Simulation summary

Hf<sub>2</sub>PbSiO<sub>8</sub> (space group I-4m2) by GGA-PBE (remark: doubtful: it includes the strain energy of another functional's geometry) => ΔE<sub>f</sub> -2.45 eV/atom
EuZr<sub>3</sub>O<sub>4</sub>F<sub>6</sub> (space group Fm-3m) by PBE+U => lattice constant a 11.02 Å
Ba<sub>3</sub>Zr<sub>2</sub>TiO<sub>9</sub> (space group P4/mmm) by rigid-ion Morse (force field) => Voigt–Reuss–Hill shear modulus 102.4 GPa, Young's modulus (Voigt–Reuss–Hill average) 256.9 GPa, C<sub>11</sub> 332.2 GPa, C<sub>12</sub> 91.37 GPa, C<sub>13</sub> 98.76 GPa, C<sub>33</sub> 328.8 GPa
2H-InAs, (0001) in-plane biaxial strain of +1.5% by LDA (remark: without LO-TO splitting) => maximum zone-center phonon frequency (no LO-TO splitting) 207 cm-1; vs experimental value: InAs (P63mc): highest zone-centre phonon = 217.2 cm⁻¹ (nanostructure, 78 K, Raman scattering)
Sb2Se2Te, sheet, -1.6% biaxial strain in its plane by LDA => mean nearest-neighbour distance 2.865 Å, z<sub>max</sub> − z<sub>min</sub> of the atomic positions 7.015 Å, d<sub>min</sub>(Sb–first shell) 2.762 Å, distance from antimony to the furthest atom in its first coordination sphere 2.951 Å
CuAu-ordered GaAs<sub>0.5</sub>Sb<sub>0.5</sub> (space group P-4m2) by r²SCAN => theoretical E<sub>g</sub> 0.31 eV; vs experimental value: GaAs0.5Sb0.5 (alloy, F-43m): band gap = 0.81 eV
YHF<sub>2</sub> (space group P4/mmm) by GGA-PBE => C<sub>33</sub> 92.25 GPa, C<sub>44</sub> 8.15 GPa
BiSbSeTe<sub>2</sub> (space group R3m) by LDA => ΔE<sub>f</sub> -0.22 eV/atom
rocksalt AgBr (space group Fm-3m) by r²SCAN => CBM effective mass 0.22 m₀; vs experimental value: electron mass = 0.29 m_e (weighted average over directions)
As (space group Pm-3m) by GGA-PBE => incompressibility 80 GPa; vs experimental value: As (R-3m): bulk modulus = 59 GPa
δ′-NbN (space group P6<sub>3</sub>/mmc), (10-10) in-plane biaxial strain of -2% by revPBE => N(E) within ~0.2 eV of E<sub>F</sub> 0.198 states/eV per atom, average electron speed at the Fermi level 5.110 10⁵ m/s
rocksalt NaF, +2% uniaxial deformation along [110] by vdW-DF-cx => strain energy E<sub>s</sub> 1.044 meV atom⁻¹, uniaxial stress (tension positive) 1.316 GPa
ordered CuGa<sub>0.5</sub>Al<sub>0.5</sub>O<sub>2</sub> (space group P-3m1) by WC => theoretical E<sub>g</sub> 1.34 eV; vs experimental value: CuGa0.5Al0.5O2 (alloy, R-3m): band gap = 2.84 eV (optical absorption)
Ti<sub>2</sub>CSe<sub>2</sub> (space group I4/mmm), 6 GPa by PBEsol+D3(BJ)-ATM => V/N 15.8 Å³ per atom
AlGa<sub>2</sub>As<sub>3</sub> (space group P3m1) by LDA => V/N 22.2 Å³ per atom
ordered Mg<sub>0.5</sub>Cd<sub>0.5</sub>S<sub>0.5</sub>Se<sub>0.5</sub> (space group R3m) by mBJ => theoretical E<sub>g</sub>^dir 2.346 eV